* monoclinic Ga<sub>2</sub>Al<sub>2</sub>PNSb<sub>2</sub> [#3]: r2SCAN meta-GGA DOS within ~0.4 eV of E<sub>F</sub> 0.185 states/eV per atom, polycrystalline shear modulus in the Voigt-Reuss-Hill approximation 34.96 GPa, Young's modulus (Voigt–Reuss–Hill average) 91.01 GPa, highest phonon frequency at q = 0 for the cell used in the calculation 550.1 1/cm, VRH Poisson's ratio 0.301, isotropic aggregate V<sub>P</sub> 5.112 km s⁻¹
* trigonal CrMoCN(11-20) slab [#156], 7.0 Å thick film: DFT (PBE) (remark: doubtful) surface energy per unit area 2.38 J/m²
* orthorhombic Sb<sub>2</sub>S<sub>3</sub> [#62], freestanding sheet, layer count 2: r2SCAN+D3(BJ) CBM depth below vacuum 4.07 eV
* trigonal Ga<sub>2</sub>AlSb<sub>3</sub> [#156], neutral aluminum vacancy (site 1 of 2), 36 atoms per supercell, pure elements as reference: PET-OMat-S (machine-learned potential) defect formation enthalpy ΔH<sub>f</sub> 2.19 eV
* AgInTe2 [I-42d]: r2SCAN meta-GGA a 6.519 Å, c 12.84 Å [experimental value: a = 6.42, c = 12.59 Å (chalcopyrite, 298 K)]
* tetragonal ThOS(100) slab [#129], 5.9 Å thick film: r2SCAN meta-GGA CBM depth below vacuum 2.63 eV
* chalcopyrite ZnSnP<sub>2</sub>(110) slab, 5.9 Å thick film: DFT-LDA CBM depth below vacuum 5.32 eV [experimental value: ZnSnP2 (chalcopyrite, I-42d): electron affinity 4.25 eV]
* rock-salt HfN(001) slab, 15.9 Å thick film: DFT (PBE) WF 2.25 eV [experimental value: HfN (Fm-3m): work function 3.7 eV]
* rhombohedral Y<sub>2</sub>ScGaN<sub>4</sub>(11-20) slab [#160], 6.6 Å thick film: r2SCAN meta-GGA CBM depth below vacuum 1.84 eV
* monoclinic Ge<sub>2</sub>STe(010) slab [#8], 6.0 Å thick film: DFT (PBE) CBM depth below vacuum 4.20 eV
* Ag2Ti2SiGe [Pmn21]: PET-OMat-S (machine-learned potential) softest optical mode frequency at q = 0 (negative if unstable) 71.14 1/cm
* HfTaSe4 [P2/m], sheet, 1 layer: optB88-vdW WF 4.95 eV
* SnGe3 [P-4m2], neutral Sn-on-Ge antisite (next to 4 Ge), 32-atom cell, Ge-rich: r2SCAN meta-GGA (remark: doubtful: it includes the strain energy of another functional's geometry) defect formation enthalpy ΔH<sub>f</sub> -0.20 eV
* orthorhombic HfZrO<sub>4</sub> [#65]: r2SCAN meta-GGA calculated maximum bandgap in the neighbourhood of the Fermi energy 4.088 eV, calculated energy separation between the highest filled and lowest empty states 4.088 eV
* NbC [P63/mmc], (0001) surface, 11.1 Å film: DFT (PBE) DOS within ~0.2 eV of E<sub>F</sub> 0.634 states/eV per atom
* monoclinic TiSn<sub>3</sub>S<sub>6</sub>Se<sub>2</sub> [#8], neutral antisite sulfur on the selenium sublattice (next to 3 Sn), 24 atoms per supercell, pure elements as reference: MACE-MPA-0+D3(BJ) (machine-learned potential) defect formation enthalpy ΔH<sub>f</sub> -0.18 eV
* Cd5HgSe3Te3 [Cm], (010) surface, 6.7 Å film: DFT (PBE) (remark: doubtful: it includes the strain energy of another functional's geometry) surface energy per unit area 0.23 J/m²
* orthorhombic Sc<sub>3</sub>Al<sub>2</sub>N<sub>5</sub> [#71]: PET-MAD-S 1.6 (machine-learned potential) polycrystalline shear modulus in the Voigt-Reuss-Hill approximation 169.4 GPa, Young's modulus (Voigt–Reuss–Hill average) 403.0 GPa, highest phonon frequency at q = 0 for the cell used in the calculation 741.8 1/cm, VRH Poisson's ratio 0.190, isotropic aggregate V<sub>P</sub> 10.19 km s⁻¹, polycrystalline shear wave velocity 6.309 km s⁻¹
* trigonal MnCo<sub>2</sub>(0001) slab [#164], 17.9 Å thick film: WC (remark: doubtful: it includes the strain energy of another functional's geometry) surface energy per unit area 2.55 J/m²
* TiAl3-type NbGa<sub>3</sub>, molybdenum atom occupying a niobium lattice site, Mo doping level: 20%: r2SCAN meta-GGA DOS within ~0.4 eV of E<sub>F</sub> 0.211 states/eV per atom
* Ba3Sr3P4O16 [C2/m]: DFT (PBEsol) a 14.00 Å, lattice parameter b 5.500 Å, c 9.469 Å, β (conventional cell) 103.5 degrees
* orthorhombic Ba<sub>2</sub>Ge [#62], gallium atom occupying a germanium lattice site, 1/8 substitution: DFT (PBEsol) ΔE<sub>sub</sub> 1.00 eV
* monoclinic Nb<sub>2</sub>WMoS<sub>8</sub> [#8], freestanding sheet, layer count 2: PBE+D3(BJ) cleavage energy E<sub>cl</sub> 0.62 J/m²
* tetragonal GaAl<sub>2</sub>As<sub>3</sub>(100) slab [#119], 10.1 Å thick film: MACE-MPA-0 (machine-learned potential) surface energy per unit area 0.63 J/m²
* tetragonal Na<sub>5</sub>AgO<sub>2</sub>Te [#123], neutral tellurium vacancy, supercell size: 36 atoms: DFT (PBE) mean radial shift ⟨Δr⟩ of the defect's first neighbours (negative if inward) 0.035 Å, maximum displacement of a host atom from its unrelaxed position 0.074 Å
* tetragonal LaCuOSe [#129]: HSE06 hybrid DFT calculated bandgap energy 2.77 eV [experimental value: band gap 2.8 eV (ZrCuSiAs type)]
* rhombohedral AlGaO<sub>3</sub> [#161]: DFT-LDA cell volume per atom 8.9 Å3/atom
* Al<sub>2</sub>TeSe, antimony atom occupying a selenium lattice site in a sheet, 1/9 substitution: HSE06@PBE calculated maximum bandgap in the neighbourhood of the Fermi energy 1.376 eV, calculated energy separation between the highest filled and lowest empty states 0.776 eV, net magnetic moment of the simulation cell (spin only) 1 μ_B, highest spin magnetic moment among all atomic sites 0.198 μ_B
* costibite CoSbS(100) slab, 9.1 Å thick film: DFT-LDA calculated bandgap energy 0.00 eV [experimental value: bulk CoSbS (Pbca): band gap 0.62 eV (single crystal, 10 K, absorption edge in optical conductivity)]
* TiO<sub>2</sub>-II, neutral titanium vacancy, supercell size: 24 atoms: HSE06 hybrid DFT calculated maximum bandgap in the neighbourhood of the Fermi energy 1.311 eV, calculated energy separation between the highest filled and lowest empty states 0.863 eV, net magnetic moment of the simulation cell (spin only) 4 μ_B, highest spin magnetic moment among all atomic sites 0.739 μ_B [experimental value: TiO2 (Pbcn): optical gap 3.18 eV (nanostructure, roughly, taken as an indirect gap, at an unstated temperature, by EELS and diffuse reflectance, on a nanocrystalline powder)]
* cubic GaAl<sub>3</sub>N<sub>4</sub> [#215], carbon atom occupying a nitrogen lattice site, 1/16 substitution: DFT-LDA (remark: doubtful) net magnetic moment of the simulation cell (spin only) 0.106 μ_B, highest spin magnetic moment among all atomic sites 0.016 μ_B
* RbScO2 [P63/mmc], (11-20) surface, 6.6 Å film: DFT (PBE) average nearest-neighbor distance 2.195 Å, film thickness (nucleus to nucleus) 6.605 Å, shortest interatomic contact 1.965 Å